First-principles data

rev-vdW-DF2 gives cadmium chromium oxide (CdCrO2) (P4/mmm, No. 123) (remark: not the ground state) a density of electronic states g(E) within roughly 0.2 eV on either side of the Fermi level of 0.613 states/eV per atom, a Fermi-surface average of v_F of 2.353 10⁵ m/s, a spin polarization around the Fermi energy of 79.61 % and a maximum site-projected spin moment of 2.860 μ_B.

Experiment gives unstrained NaCuSe (P4/nmm) a volume of 19.11 Å³/atom (diffraction). DFT (PBE) predicts that NaCuSe (P4/nmm) (+1.6% biaxial strain in the (110) plane) has a volume per atom of 20 A^3/atom.

As measured, NbN (Fm-3m) has a shear modulus of 165 GPa (Voigt average of elastic constants measured by neutron scattering), a Young's modulus of 400 GPa (sound velocity), a C11 of 608 GPa (295 K, neutron scattering), a C12 of 134 GPa (295 K, neutron scattering) and a C44 of 117 GPa (295 K, neutron scattering). DFT (PBE) predicts that rocksalt NbN has a density of electronic states g(E) within roughly 0.2 eV on either side of the Fermi level of 0.501 states/eV per atom, a shear modulus (VRH average) of 124.5 GPa, a Hill-averaged Young's modulus of 329.3 GPa, an elastic tensor component C11 of 644.9 GPa, an elastic tensor component C12 of 141.5 GPa and an elastic tensor component C44 of 74.42 GPa.

DFT (PBE) gives hafnium zirconium titanium oxide (HfZrTi2O8) (C222, No. 21) a volume per atom of 13 A^3/atom.

DFT (PBEsol) predicts that CdHgSeTe (P3m1, No. 156) has a lowest q = 0 optical phonon frequency ν_opt (minus sign if imaginary) of 25.40 cm^-1.

DFT (PBEsol) predicts that Ca2Sc2CAs2 (P-6m2, No. 187) (+3.6% uniaxial strain along [0001]) has a lowest q = 0 optical phonon frequency ν_opt (minus sign if imaginary) of 74.87 cm^-1.

HSE06@PBE predicts that InGaAlP3 (P3m1) (-1% biaxial strain in the (0001) plane) has a calculated E_g of 1.8 eV.

DFT (PBEsol) predicts that potassium rubidium gold oxide (KRbAu2O4) (Amm2, No. 38) (-2% biaxial strain in the (001) plane) has an E(ε) − E(0) of 5.123 meV per atom and an average in-plane stress (σ_xx + σ_yy)/2 (tensile > 0) of -1.805 GPa.